Calculated properties

## Fr2KYBr6 (space group Fm-3m)
MS1 results
remark: doubtful
electron effective mass m*: 0.86 m₀

## stannite Cu2ZnSiS4 (space group I-42m)
DFT (r2SCAN) results
atomic volume: 18 Å³/atom
experiment: Cu2ZnSiS4 (Pmn21): volume = 18.26 Å³/atom (296 K, diffraction)

## NH4At (space group Imm2, No. 44), (001) biaxial strain, ε = -2%
DFT (PBEsol) results
elastic strain energy: 0.926 meV per atom
average in-plane stress (tensile positive): -0.462 GPa

## Zr2Ta2SiGe (space group Imma), +1% biaxial strain in the (001) plane
PET-OMAD-S (machine-learned potential) results
remark: without LO-TO splitting
highest optical phonon frequency at Γ: 338 cm-1

## LaGa2 intermetallic (space group P6/mmm, No. 191)
hybrid DFT (HSE06) results
electronic density of states near the Fermi level (within about 0.2 eV): 0.400 states/eV per atom
Fermi velocity averaged over the Fermi surface: 6.254 10⁵ m/s

## Co2Ni3Ag intermetallic (space group P4/mmm, No. 123), biaxially strained by +1.5% in the (001) plane, cell otherwise fixed
PBEsol+DMFT results
maximum long-time d-shell magnetic moment in the paramagnetic phase: 1.390 μ_B
largest instantaneous d-shell moment m_inst: 1.788 μ_B
mass enhancement m*/m: 3.591

## MnSnAl intermetallic (space group P42/mmc, No. 131), cell parameters taken from MnGaAl
v2-sregTM results
electronic density of states near the Fermi level (within about 0.2 eV): 0.509 states/eV per atom
spin polarization near the Fermi level: 23.45 %
largest local magnetic moment (spin contribution): 1.510 μ_B

## hafnium platinum sulfide HfPt4S10 (space group C2/m, No. 12), cell parameters taken from HfSn4S10
optB86b-vdW results
calculated band gap Eg: 1.0 eV

## AsF3 (space group Cmcm, No. 63)
evGW0@PBEsol results
calculated band gap Eg: 6.7 eV

## SnGe2SiSe8 (space group P-4, No. 81)
DFT (PBEsol) results
calculated lowest direct bandgap: 1.416 eV

## GaAl2BSb4 (space group Pm)
DFT (r2SCAN) results
mean first-shell distance at the Sb site: 2.530 Å

## CuAu-I GaAlAs2, (100) biaxial strain, ε = -2.25%
GFN1-xTB (tight binding) results
atomic volume: 22 Å³/atom

## Ca2RhNiZn (space group Imm2)
DFT (r2SCAN) results
electronic density of states near the Fermi level (within about 0.2 eV): 0.424 states/eV per atom

## TiWS2Se2 (space group P-3m1), at 6 GPa
HSE06+D3(BJ) results
lowest optical-branch frequency at the BZ center (negative for an imaginary mode): 62.00 cm-1

## Nb2GaAl3 (space group R-3m), at 9 GPa
hybrid DFT (HSE06) results
electronic density of states near the Fermi level (within about 0.2 eV): 0.467 states/eV per atom

## potassium niobium fluoride KNbF6 (space group Fm-3m, No. 225)
N12 results
atomic volume: 23 Å³/atom
experiment: KNbF6 (P-4c2): volume = 16.85 Å³/atom (diffraction)

## Si2C3 (space group C2/m, No. 12)
mBEEF results
calculated lowest direct bandgap: 1.848 eV

## SnPAsO6 (space group P312, No. 149)
DFT (r2SCAN) results
ΔHf: -1.6 eV/atom

## rhombohedral Sb (space group R-3m, No. 166), (11-20) biaxial strain, ε = -0.5%
SevenNet-l3i5 (machine-learned potential) results
atomic volume: 32 Å³/atom
experiment: unstrained Sb (R-3m): volume = 29.99 Å³/atom (78 K, diffraction)

## BaSiF6 (space group R-3m, No. 166), +3% strain along [0001], no Poisson relaxation
DFT (PBEsol) results
remark: without LO-TO splitting
highest optical phonon frequency at Γ: 690 cm-1

## Ag2CdGeSe3Te (space group Cm), +1.6% biaxial strain in the (010) plane
PET-OMat-S (machine-learned potential) results
elastic strain energy: 3.018 meV per atom
average in-plane stress (tensile positive): 1.040 GPa

## BaNbNO2 (space group P4mm, No. 99)
DFT (r2SCAN) results
atomic volume: 15 Å³/atom

## Pb4CdSTe4 (space group R-3m), at 8 GPa
DFT (PBEsol) results
atomic volume: 27 Å³/atom

## PdAl2 (space group Fm-3m), +6.75% shear strain between [110] and [001]
DFT (PBEsol) results
remark: without LO-TO splitting
highest optical phonon frequency at Γ: 288 cm-1

## Mn2Ge2STe3 (space group R3m, No. 160)
DFT (PBEsol) results
remark: not the ground state
ΔHf: -0.1 eV/atom

## indium gallium aluminum arsenide In2Ga3Al2As7 (space group R3m, No. 160)
DFT (r2SCAN) results
atomic volume: 24 Å³/atom

## calcium tin sulfide CaSnS2 (space group P4/mmm, No. 123)
DFT (PBEsol) results
atomic volume: 23 Å³/atom

## GaAlB2AsP3 (space group Pm, No. 6)
DFT (PBEsol) results
remark: doubtful
low-frequency dielectric constant: 12

## Sn2Si3C4Ge (space group P3m1), +1% uniaxial strain along [11-20], other dimensions held
OFR2 results
calculated band gap Eg: 0.0 eV

## strontium silver oxide SrAgO2 (space group C2/m, No. 12), under uniaxial strain of -1.2% in the [001] direction
hybrid DFT (HSE06) results
calculated lowest direct bandgap: 1.684 eV

## ScIn2Te2S2 (space group Cm, No. 8)
DFT (r2SCAN) results
electronic density of states near the Fermi level (within about 0.4 eV): 0.301 states/eV per atom
highest phonon frequency at q = 0 for the cell used in the calculation: 265.6 cm-1
excess enthalpy over a mechanical mixture of C2/m Sc3Te2S2 and C2/m In3Te2S2: 32.42 meV per atom

## CdZnSeTe (space group P3m1, No. 156)
DFT (PBEsol) results
lowest optical-branch frequency at the BZ center (negative for an imaginary mode): 19.71 cm-1